DFT results

1. orthorhombic Ti₂NbMoN₄ (titanium niobium molybdenum nitride) in Cmmm: GGA-PBEsol (remark: without LO-TO splitting) highest zone-center phonon 612 cm⁻¹
2. Ti2TaAl5 in P4/mmm: GGA-PBEsol (remark: without LO-TO splitting) highest zone-center phonon 336 cm⁻¹
3. trigonal Ti-Mo compound TiMo₂ in P3̄m1: r²SCAN (remark: without LO-TO splitting) highest zone-center phonon 251 cm⁻¹
4. trigonal CaMg₂Sb₂ (calcium magnesium antimonide) in P3̄m1, (0001) in-plane biaxial strain of -1.5%: GGA-PBEsol (remark: without LO-TO splitting) highest zone-center phonon 251 cm⁻¹
5. LiTlSe2 in I-42d: PET-OMAD-S (machine-learned potential) (remark: without LO-TO splitting) highest zone-center phonon 358 cm⁻¹
6. AgGa in P-6m2: PBE+D3(BJ) (remark: without LO-TO splitting) highest zone-center phonon 192 cm⁻¹
7. rhombohedral ordered Cd₀.₅Zn₀.₅S in R3m: GGA-PBEsol (remark: without LO-TO splitting) highest zone-center phonon 324 cm⁻¹
8. rutile-type SiO₂, external pressure of 4 GPa: GGA-PBEsol (remark: without LO-TO splitting) highest zone-center phonon 943 cm⁻¹; vs experiment: SiO2 (P42/mnm) at ambient pressure: highest zone-centre phonon 966.2 cm⁻¹ (Raman)
9. GaCl3 in R-3c: GGA-PBEsol (remark: without LO-TO splitting) highest zone-center phonon 310 cm⁻¹
10. zinc-blende GaAs in F-43m, at 1.5 GPa: GGA-PBEsol (remark: without LO-TO splitting) highest zone-center phonon 270 cm⁻¹; vs experiment: GaAs (F-43m) at ambient pressure: highest zone-centre phonon 269.1 cm⁻¹ (polycrystal, 295 K, micro-Raman)
11. hexagonal ordered Zr₀.₅Hf₀.₅C in P6̄m2: GGA-PBEsol (remark: without LO-TO splitting) highest zone-center phonon 637 cm⁻¹
12. marcasite-type RuAs₂ in Pnnm, (001) in-plane biaxial strain of -1%: PET-MAD-S 1.6 (machine-learned potential) (remark: without LO-TO splitting) highest zone-center phonon 318 cm⁻¹
13. cubic HfNiSi (hafnium nickel silicide) in F4̄3m, external pressure of 2 GPa: GGA-PBEsol (remark: without LO-TO splitting) highest zone-center phonon 317 cm⁻¹
14. alpha-Sn in Fd3̄m, under uniaxial strain of +1% in the [111] direction: GGA-PBE (remark: without LO-TO splitting) highest zone-center phonon 180 cm⁻¹; vs experiment: Sn (alpha-Sn, diamond structure, Fd-3m): highest zone-centre phonon 197 cm⁻¹ (film, Raman spectroscopy)
15. rhombohedral TaSiC₂ in R3̄m: PET-MAD-S 1.6 (machine-learned potential) (remark: without LO-TO splitting) highest zone-center phonon 819 cm⁻¹
16. cubic W-Re compound WRe in Pm3̄m: PET-OMAD-S (machine-learned potential) (remark: without LO-TO splitting) highest zone-center phonon 93 cm⁻¹
17. Pt2CuIn in P4/mmm, on the lattice of Pt2CuAl: r²SCAN (remark: without LO-TO splitting) highest zone-center phonon 255 cm⁻¹
18. MgGeO2 in R-3m: PET-OMAD-S (machine-learned potential) (remark: without LO-TO splitting) highest zone-center phonon 507 cm⁻¹
19. hexagonal TiS (titanium sulfide) in P6₃/mmc: GGA-PBEsol (remark: without LO-TO splitting) highest zone-center phonon 361 cm⁻¹
20. rhombohedral Ta-Mo compound Ta₂Mo₃ in R3̄m: EAM (force field) (remark: without LO-TO splitting) highest zone-center phonon 237 cm⁻¹
21. tetragonal Zr-Ag compound Zr₂Ag in I4/mmm: EAM (force field) (remark: doubtful: it relaxed to a cell whose proportions differ from the given one's by over 8%; without LO-TO splitting) highest zone-center phonon 179 cm⁻¹
22. rhombohedral LiO₃Br in R3m: GGA-PBEsol (remark: without LO-TO splitting) highest zone-center phonon 799 cm⁻¹
23. 3R-CuScO₂: GGA-PBEsol (remark: without LO-TO splitting) highest zone-center phonon 693 cm⁻¹
24. trigonal ordered ZnS₀.₅Te₀.₅ in P3m1, external pressure of 0.5 GPa: GGA-PBEsol (remark: without LO-TO splitting) highest zone-center phonon 301 cm⁻¹
25. beta-LiPb in Pm3̄m: PBE+D3 (remark: without LO-TO splitting) highest zone-center phonon 254 cm⁻¹
26. tetragonal Mo-Co-Al compound MoCo₂Al in P4/mmm: GGA-PBEsol (remark: without LO-TO splitting) highest zone-center phonon 356 cm⁻¹
27. D022 TaAl₃: GGA-PBEsol (remark: without LO-TO splitting) highest zone-center phonon 361 cm⁻¹
28. InGa2P2As in P3m1: GGA-PBEsol (remark: without LO-TO splitting) highest zone-center phonon 360 cm⁻¹
29. rhombohedral Al₄C₃ in R3̄m, (0001) in-plane biaxial strain of -0.8%: PET-OMat-S (machine-learned potential) (remark: without LO-TO splitting) highest zone-center phonon 823 cm⁻¹; vs experiment: unstrained Al4C3 (R-3m): highest zone-centre phonon 864.4 cm⁻¹ (powder, Raman)
30. Mo2Al3 in I4/mmm: PET-OMat-S (machine-learned potential) (remark: without LO-TO splitting) highest zone-center phonon 369 cm⁻¹
31. tetragonal Rh-Pt-Ag-Al compound RhPtAgAl₃ in P4mm: GGA-PBEsol (remark: without LO-TO splitting) highest zone-center phonon 352 cm⁻¹
32. BeSTe4 in I-4: MACE-MPA-0 (machine-learned potential) (remark: without LO-TO splitting) highest zone-center phonon 417 cm⁻¹